When Cd2ZnSe2Te [Imm2, No. 44] is calculated with DFT-HSE06, the unit cell dimension a is 4.317 Å, the unit-cell parameter b is 4.352 Å, the lattice parameter c is 18.49 Å, the calculated density is 5.504 g cm⁻³, the average nearest-neighbor distance is 2.615 Å and the average distance from Se to its 4 nearest neighbors is 2.629 Å. When Cd2Hg3STe4 [Cm] is calculated with Stillinger-Weber (force field), the atomic volume is 32 A^3/atom. When B2PAs [P-4m2] (at 16 GPa) is calculated with DFT-r2SCAN, the lowest Γ-point phonon frequency excluding acoustic modes (imaginary reported as negative) is 259.2 cm-1, the mean κ_lat (T = 300 K) is 612.6 W/(m·K), the lattice contribution to the thermal conductivity normal to the c axis at 300 K is 660.0 W/(m·K), the phonon thermal conductivity along the c-axis at 300 K is 517.8 W/(m·K) and the directionally averaged lattice thermal conductivity at 300 K without isotope scattering is 677.4 W/(m·K). When intermetallic Hf5Al2 [C2/m, No. 12] (at p = 6 GPa) is calculated with DFT-PBEsol, the atomic volume is 19 A^3/atom. When HfCoNiSi3 (hafnium cobalt nickel silicide) [R3m, No. 160] (at p = 6 GPa) is calculated with DFT (LDA), the computed energy band gap is 0.0 eV. When BeCd3Se2Te2 [C2] is calculated with TM, the formation energy per atom is -0.4 eV/atom. When Hf2NbC3 (hafnium niobium carbide) [P-3m1, No. 164] (uniaxially strained by +0.8% along [0001]) is calculated with DFT-HSE06, the lowest Γ-point phonon frequency excluding acoustic modes (imaginary reported as negative) is 118.1 cm-1. We ran DFT-r2SCAN on Ta2NbAsP2 [Amm2] (-1% uniaxial strain along [001]) and found that its unit cell dimension a is 3.365 Å, its unit-cell parameter b is 10.11 Å, its lattice parameter c is 5.755 Å, its calculated density is 10.04 g cm⁻³, its average nearest-neighbor distance is 2.547 Å and its d_min(P–first shell) is 2.533 Å. When CaMgSe2 [R3m] is calculated with DFT-r2SCAN, the atomic volume is 23 A^3/atom. When CuSn [P6/mmm] is calculated with DFT-PBEsol, the formation energy per atom is 0.0 eV/atom. When Ga5P3As2 [Cm, No. 8] (at p = 2 GPa) is calculated with DFT-PBEsol, the atomic volume is 21 A^3/atom. When CN [Pnnm] (+2.4% biaxial strain in the (010) plane) is calculated with MACE-MPA-0 (machine-learned potential), the atomic volume is 6 A^3/atom. We ran DFT-PBEsol on Ti2ZnAl3 [P63/mmc] and found that its electronic DOS in a window of about ±0.4 eV centered on the Fermi energy is 0.661 states/eV per atom, its arithmetic mean of the Voigt and Reuss shear moduli is 90.91 GPa, its E_Hill is 217.6 GPa, its c11 is 249.0 GPa, its c12 is 47.36 GPa and its c13 is 60.84 GPa. We ran vdW-DF-cx on H2Mg2O3 [P-3m1, No. 164] and found that its lowest Γ-point phonon frequency excluding acoustic modes (imaginary reported as negative) is 160.4 cm-1. When intermetallic BaPd2Au4 [I4/mmm, No. 139] is calculated with DFT-HSE06 (remark: doubtful: it includes the strain energy of another functional's geometry), the formation energy per atom is -0.4 eV/atom. We ran PBEsol+D3(BJ) on InAl4BiSb4 [Cm] and found that its atomic volume is 30 A^3/atom. We ran MS-PBEl on intermetallic TaPt2 [I4/mmm, No. 139] and found that its formation energy per atom is -0.8 eV/atom. We ran SevenNet-0+D3(BJ) (machine-learned potential) on InAl2As2Sb [Pm, No. 6] and found that its atomic volume is 26 A^3/atom. We ran DFT-r2SCAN on Nb3IrPt2 [P4/mmm] and found that its unit cell dimension a is 2.824 Å, its lattice parameter c is 12.10 Å, its calculated density is 14.83 g cm⁻³ and its average nearest-neighbor distance is 2.802 Å. We ran DFT-HSE06 on Ti2ZnGe (titanium zinc germanide) [P4/mmm, No. 123] and found that its formation energy per atom is -0.4 eV/atom. When ruthenium tetraphosphide [P21/c, No. 14] (constrained to the CdP4 lattice) is calculated with DFT (LDA), the computed energy band gap is 0.5 eV. In experiments on unstrained RuP4 (r, CdP4 type, P21/c), the band gap is 0.38 eV (powder, 300 to 500 K, thermal gap, twice the resistivity activation energy, resistivity vs temperature). We ran SCAN on AgPdP (silver palladium phosphide) [F-43m, No. 216] and found that its electronic DOS in a window of about ±0.2 eV centered on the Fermi energy is 0.512 states/eV per atom and its average electron speed at the Fermi level is 7.723 10⁵ m/s. We ran sX-LDA on cubic aluminum nitride [F-43m, No. 216] (-1.5% [111] uniaxial strain, lateral dimensions fixed) and found that its computed smallest valence-to-conduction band gap at the same k-point is 5.224 eV. As measured, AlN (F-43m) has a smallest direct gap of 5.93 eV (film, spectroscopic ellipsometry). We ran DFT-r2SCAN on Rb3LuBr4Cl2 [P-1, No. 2] and found that its average nearest-neighbor distance for bromine atoms is 2.763 Å. When Co2C [Pnnm] (-2.25% biaxial strain in the (001) plane) is calculated with WC, the electronic DOS in a window of about ±0.2 eV centered on the Fermi energy is 0.890 states/eV per atom, the strain energy per atom is 13.17 meV atom⁻¹ and the avg. in-plane stress (+ = tension) is -10.94 GPa. We ran DFT-r2SCAN on intermetallic Pt2Al [I4/mmm, No. 139] (remark: without LO-TO splitting) and found that its highest optical phonon frequency at Γ is 353 cm-1. We ran HSEsol on Hg2Mn2S3Te [Pm] and found that its net spin moment is 0.0 μ_B/atom. We ran LAK on intermetallic HfMnCu3Zn [R3m, No. 160] (remark: not the ground state; doubtful: it includes the strain energy of another functional's geometry) and found that its formation energy per atom is 0.0 eV/atom. When Ba3OS2 [P-3m1, No. 164] (+2.4% [1-100] uniaxial strain, lateral dimensions fixed) is calculated with DFT-PBEsol, the lowest Γ-point phonon frequency excluding acoustic modes (imaginary reported as negative) is -28.55 cm-1. When Ag2ZnSiS4 [I-4] is calculated with DFT-PBEsol, the harmonic average of the effective mass of holes over crystal directions is 0.916 mₑ, the arithmetic mean of the Voigt and Reuss shear moduli is 21.09 GPa, the E_Hill is 57.76 GPa, the c11 is 96.23 GPa and the c12 is 66.34 GPa. When K2PtS2 (potassium platinum sulfide) [Immm, No. 71] (+3% biaxial strain in (010), no Poisson relaxation) is calculated with PET-OMat-S (machine-learned potential), the strain energy per atom is 13.55 meV atom⁻¹ and the avg. in-plane stress (+ = tension) is 2.714 GPa. When cubic Pt3Al (+1.6% biaxial strain in (110), no Poisson relaxation) is calculated with DFT-PBEsol (remark: without LO-TO splitting), the highest optical phonon frequency at Γ is 205 cm-1.